In experiments on NaBiO3 (R-3), the volume is 14.30 Å³/atom (diffraction).
Task: estimate the r²SCAN result for sodium bismuthate (C2/m).
Answer: volume 15.0 Å³/atom

Q: What does LDA give for Sn2SiC (Cm) (remark: doubtful: the k-mesh, or the interpolation on it, may be too coarse)?
A: The density of states within about 0.2 eV of the Fermi level is 0.254 states/eV per atom.

Q: What does RPBE give for Ca2HfMnBi4 (P-4m2)?
A: The density of states within about 0.2 eV of the Fermi level is 0.556 states/eV per atom, the spin polarisation near the Fermi level is -52.02 % and the largest spin moment on one atom is 3.865 μB.

Experiment gives Bi2O3 (P-421c) a volume of 16.91 Å³/atom (diffraction).
Task: estimate the r2SCAN+D3(BJ)-ATM result for bismuth oxide (Fdd2).
Answer: volume 17.2 Å³/atom

Task: estimate the GGA-PBE result for RbInSe (Cmcm).
Answer: volume 33.7 Å³/atom

Task: estimate the SevenNet-0 (machine-learned potential) result for AgNiAsCl (R3m) (remark: doubtful: it relaxed to a cell whose proportions differ from the given one's by over 8%).
Answer: formation energy -0.22 eV/atom

As measured, unstrained WS2 (3R, R3m) has a smallest direct gap of 2.06 eV (77 K, A exciton transition energy, exciton binding not added).
Task: estimate the PBE+D3(BJ) result for 3R-tungsten disulfide ([1-100]–[0001] shear strain: +2.4%).
Answer: computed smallest direct gap 1.903 eV

Task: estimate the GGA-PBEsol result for rock salt zirconium carbide.
Answer: density of states within about 0.2 eV of the Fermi level 0.153 states/eV per atom and mean Fermi velocity 5.589 10⁵ m/s

Task: estimate the PET-MAD-S 1.6+D3(BJ) (machine-learned potential) result for InGaAlN3 (P3m1) (remark: without LO-TO splitting).
Answer: highest zone-center phonon frequency 781 cm-1

Q: What does GGA-PBEsol give for TaNbIr2 (P4/mmm) (+0.8% biaxial strain in the (001) plane)?
A: The lattice constant a is 2.870 Å, the lattice constant c is 7.645 Å, the density is 17.36 g/cm³, the mean distance to the nearest neighbour is 2.783 Å, the shortest distance from Ta to its first shell of neighbours is 2.779 Å and the longest distance from Ta to its first shell of neighbours is 2.870 Å.

Task: estimate the GGA-PBEsol result for Ba2TaIrO6 (P4/mmm).
Answer: volume 13.3 Å³/atom

Task: estimate the WC result for In2AlP2Sb (Imm2) ((001) in-plane biaxial strain of -3%).
Answer: energy relative to the unstrained cell 13.68 meV/atom and mean in-plane stress, positive in tension -2.821 GPa